Computed values

1. Al2B4N5As (P3m1), at 3 GPa: PBE+D3(BJ) average volume per atom 10.0 Å³/atom
2. Ga2SeS (Pmn21, #31): DFT-PBEsol (remark: without LO-TO splitting) highest-frequency Γ mode without LO–TO splitting 366 1/cm; vs experiment: GaSe0.5S0.5 (alloy, layered hexagonal, P63/mmc): highest zone-centre phonon 340 cm⁻¹ (Raman spectroscopy)
3. MnPt (P4/mmm, #123): DFT-PBEsol (remark: not the ground state) magnetic moment per atom 2.20 μB/atom
4. Ta5N6 (P63/mcm), +1% uniaxial strain along [11-20]: DFT-PBE theoretical E_gap 0.00 eV
5. Co3GaN (Pm-3m), on the lattice of Cr3GaN: DFT-PBEsol bulk modulus B0 175 GPa
6. K3NaFeCl6 (R-3m): DFT (LDA) (remark: doubtful: it includes the strain energy of another functional's geometry) E_f -1.68 eV/atom
7. NaV2O4 (Fd-3m): MACE-MPA-0 (machine-learned potential) average volume per atom 12.1 Å³/atom; vs experiment: NaV2O4 (C2/c): volume 11.58 Å³/atom (293 K, diffraction)
8. Sn2Hg4S5Te (P3m1, #156), at 2 GPa: DFT-r2SCAN volume strain εV -2.784 %
9. MgGeN2 (P3m1): DFT-PBEsol bulk modulus B0 139 GPa
10. TaScO4 (Cmmm, #65): MACE-MPA-0 (machine-learned potential) average volume per atom 12.2 Å³/atom
11. LiPtIn2 (Fm-3m): DFT-r2SCAN average volume per atom 17.5 Å³/atom
12. Ru2CaPAs (I4mm, #107): MACE-MPA-0 (machine-learned potential) E_f -0.80 eV/atom